According to PET-OMAD-S (machine-learned potential), intermetallic Nb3Ta2Mo2 (R-3m) has a G_VRH of 47.93 GPa, a Hill Young's modulus E_H of 132.3 GPa, an elastic stiffness coefficient c11 of 240.1 GPa, an elastic stiffness coefficient c12 of 152.1 GPa, an elastic stiffness coefficient c13 of 155.3 GPa and an elastic stiffness coefficient c33 of 245.6 GPa.
According to rVV10, ordered GaSe0.5S0.5 (R3m) (+0.5% uniaxial strain along [1-100]) has a calculated band gap of 0.51 eV.
According to PBEsol+DMFT, rocksalt NbC (Fm-3m) (+0.75% uniaxial strain along [111]) has a calculated band gap of 0.00 eV. Experiment gives unstrained NbC (NaCl type, Fm-3m) a band gap of 0 eV (a metal, no gap).
According to r2SCAN, intermetallic Mg4YSc3Ir2 (Amm2) (-0.75% biaxial strain in the (010) plane) has a minimum optical phonon frequency ω_min at the Γ point (imaginary modes negative) of 89.97 cm-1.
According to PBEsol, the titanium sulfide Ti2S (P63/mmc) (on the lattice of Zr2S) has an electrical resistivity at 300 K of 97.2 micro-ohm cm. In experiments on unstrained Ti2S (Pnnm), the resistivity is 300 μΩ cm (293 K).
At the r2SCAN level, CsNaAuBi (Ama2) shows an E_f of -0.44 eV atom⁻¹.
According to PBEsol, intermetallic Hf2Al (P63/mmc) has a volume per atom of 19.3 Å3/atom.
According to PBEsol, Cd2HgSeTe2 (Imm2) has a minimum optical phonon frequency ω_min at the Γ point (imaginary modes negative) of 23.37 cm-1.
According to HSE06, intermetallic Mg2Sn3 (R-3m) (remark: doubtful) has a density of states within about 0.2 eV of the Fermi energy of 0.383 states/eV per atom.
At the LDA level, Ge7Si (P-43m) (remark: doubtful: it includes the strain energy of another functional's geometry) shows an E_f of 0.01 eV atom⁻¹.
According to HSE06, ZnAlBiTe (Cm) has a volume per atom of 30.6 Å3/atom.
At the rev-vdW-DF2 level, ZrSnPtS4Se2 (Cm) shows an E_f of -0.82 eV atom⁻¹.
According to r2SCAN+D3(BJ), 1T-NbTe2 (P-3m1) (+2.25% uniaxial strain along [11-20]) (remark: without LO-TO splitting) has an ω_max(Γ) of 260 cm-1. Measurements on unstrained NbTe2 (monoclinic distorted 1T, C2/m) find a highest zone-centre phonon of 254.1 cm⁻¹ (Raman spectroscopy).
According to LDA, Sn2HgO2Cl2 (C2/m) (remark: doubtful: it relaxed to a cell whose proportions differ from the given one's by over 8%) has a Debye temperature (elastic) of 190.4 K.
At the PET-OMat-S (machine-learned potential) level, SrZrRhAl (F-43m) shows an E_f of -0.08 eV atom⁻¹.
According to BEEF-vdW, Sr2AlNbO6 (I4/m) (remark: doubtful) has a Debye temperature (elastic) of 633.1 K.